magnesium titanium trioxide in Cmcm (on the lattice of MgSiO3) was studied in rigid-ion Morse (force field), where its shear modulus (Hill average) equals 111.8 GPa, its Young's modulus (Hill average) equals 301.6 GPa, its Poisson's ratio (Hill average) equals 0.348, its longitudinal speed of sound in a polycrystal equals 10.23 km/s, its transverse speed of sound in a polycrystal equals 4.937 km/s and its elastic Debye temperature equals 803.4 K. Experimentally, unstrained MgTiO3 (R-3) has a Debye temperature of 687 K (from elastic constants, from the density and sound velocities measured by Liebermann). Experimentally, unstrained MgTiO3 (ilmenite structure, R-3) has a longitudinal speed of sound of 8.38 km/s (polycrystal) and a transverse speed of sound of 4.49 km/s (polycrystal).